Calculated properties

Calculations on LiCuBr2 (Pmn21) with GGA-PBE yield a conduction-band effective mass of 0.29 m_0.
Calculations on LiAsP3O10H (C2) with GGA-PBEsol yield a conduction-band effective mass of 0.85 m_0.
With r²SCAN, we obtain for an isolated sheet of MoS6W2 (uniaxial ε = +4.8% along the shortest lattice translation) a conduction-band effective mass of 0.35 m_0.
Calculations on MoSe8W3 (Pmm2) (ε_[100] = -0.8%, uniaxial) with GFN1-xTB (tight binding) yield a conduction-band effective mass of 0.65 m_0.
With GGA-PBEsol, we obtain for tetragonal perovskite BaO3Ti a conduction-band effective mass of 0.59 m_0. As measured, BaO3Ti (P4mm) has an electron mass of 6.5 m_e.
Calculations on GaInO6Zn3 (R3m) (ε_[0001] = +1.5%, uniaxial) with PBE+D3(BJ) yield a conduction-band effective mass of 0.16 m_0. Measurements on unstrained GaInO6Zn3 (R-3m) find an electron mass of 0.2 m_e (Seebeck coefficient against carrier density).
Calculations on LiNaO6Ta2 (Pmm2) with GGA-PBEsol yield a conduction-band effective mass of 0.46 m_0.
Calculations on N2PbSi (P3m1) ((0001) biaxial strain, ε = -1%) with r²SCAN+rVV10 (remark: doubtful) yield a conduction-band effective mass of 0.58 m_0.
Calculations on Cd4SeTe3 (Cm) ((100) biaxial strain, ε = -1.2%) with mBJ yield a conduction-band effective mass of 0.16 m_0.
With GGA-PBEsol, we obtain for HfO6PbSrTi (Pmmm) a conduction-band effective mass of 0.70 m_0.
Calculations on an isolated sheet of Bi4GeS8Sn with LDA yield a conduction-band effective mass of 0.15 m_0.
With r²SCAN, we obtain for C2SiTi (P3m1) (remark: doubtful) a conduction-band effective mass of 0.93 m_0.
Calculations on low quartz (O2Si) (at 1.5 gigapascals) with GLLB-SC yield a conduction-band effective mass of 0.52 m_0. As measured, O2Si (amorphous) has an electron mass of 0.5 m_e (film, tunnelling effective mass, thermally grown thin oxide, Fowler-Nordheim tunnelling).
Calculations on Mg3CdHg2Te6 (Pm) with GGA-PBE yield a conduction-band effective mass of 0.05 m_0.
With PBE+D4, we obtain for 3C-CSi (F-43m) (shear strain of +2.4% between the [001] and [110] directions) (remark: doubtful) a conduction-band effective mass of 0.29 m_0. As measured, unstrained CSi (3C, F-43m) has an electron mass of 0.32 m_e (conductivity).
With GGA-PBE, we obtain for Br2CsIPb (Amm2) (ε_[100] = +3%, uniaxial) a conduction-band effective mass of 0.20 m_0.
Calculations on SrMg2N2 (P4mm) with WC yield a conduction-band effective mass of 0.22 m_0.
With rSCAN, we obtain for Pb2Se6SnZr (Cm) a conduction-band effective mass of 0.62 m_0.
With GGA-PBEsol, we obtain for B2NP (Cm) ((001) biaxial strain, ε = -1.5%) a conduction-band effective mass of 0.46 m_0.
With r²SCAN+rVV10, we obtain for wurtzite-derived GeMgN2 (under biaxial strain of -3% in the (001) plane, other dimensions fixed) a conduction-band effective mass of 0.28 m_0.
With GGA-PBE, we obtain for Ge3Si5 (P3m1) (remark: doubtful: the gap is so narrow that the bands may be inverted) a conduction-band effective mass of 0.31 m_0.
Calculations on InN6ScY4 (P-6m2) with GGA-PBEsol yield a conduction-band effective mass of 0.28 m_0.
With PBE+D3(BJ), we obtain for As2Te3 (C2/m) (ε_[100] = +0.8%, uniaxial) (remark: doubtful: the gap is so narrow that the bands may be inverted) a conduction-band effective mass of 0.16 m_0. In experiments on unstrained As2Te3 (C2/m), the electron mass is 0.36 m_e (300 K).
Calculations on As2Ga4InP3 (R3m) with GGA-PBEsol yield a conduction-band effective mass of 0.06 m_0.